Computed values

Crystal	Space group	Case	measured	Theory	Remark	Result
rhombohedral CaCuZnAl	R3m, #160	neutral zinc vacancy (VZn), periodic cell with 32 atoms	-	r2SCAN	-	near-Fermi-level density of states (DOS, window half-width ≈ 0.4 eV) 0.391 states/eV per atom
orthorhombic AuAg4In	Cmmm, #65	-	-	SevenNet-0 (machine-learned potential)	-	bulk modulus B0 93 GPa
(1 1 0)-oriented tetragonal Ti3Ni5 surface	P4/mmm, #123	10.8 Å thick film	-	PBEsol	-	near-Fermi-level density of states (DOS, window half-width ≈ 0.2 eV) 0.762 states/eV per atom
PdF5	C2/c	neutral F vacancy (site 3 of 3), 36-atom cell, Pd-rich	-	HSE06+D3(BJ)	doubtful: it includes the strain energy of another functional's geometry	defect formation enthalpy ΔHf -0.80 eV
tetragonal Ni4ZnAl3	P4/mmm, #123	-	-	PBEsol	-	bulk modulus B0 173 GPa
(0 1 0)-oriented rhombohedral La5NS4 surface	R-3m, #166	7.9 Å thick film	-	r2SCAN	-	electron work function 2.03 eV
ZrP2O7	Pnnm	-	-	HSE03	-	calculated energy gap 5.78 eV
PdSe	-	(11-20) film, about 11 Å thick	-	rev-vdW-DF2	-	near-Fermi-level density of states (DOS, window half-width ≈ 0.2 eV) 0.472 states/eV per atom
(1 0 0)-oriented monoclinic zirconium disulfide surface	P21/m, #11	14.4 Å thick film	ZrS2 (P-3m1): ionisation energy 6.9 eV (single crystal, (001) face, photoemission threshold)	r2SCAN	-	valence band maximum below the vacuum level 6.28 eV
orthorhombic SrCaMgPSb	Cmc21, #36	neutral strontium vacancy (VSr), periodic cell with 30 atoms	-	r2SCAN	-	max. displacement of host atoms 0.316 angstrom
VCoGe	Pnma	(100) surface, 11.9 Å film	-	PBEsol	-	near-Fermi-level density of states (DOS, window half-width ≈ 0.2 eV) 0.744 states/eV per atom
(0 1 0)-oriented monoclinic Ag2SiTe3 surface	Cc, #9	6.6 Å thick film	-	PBEsol	-	valence band maximum below the vacuum level 5.13 eV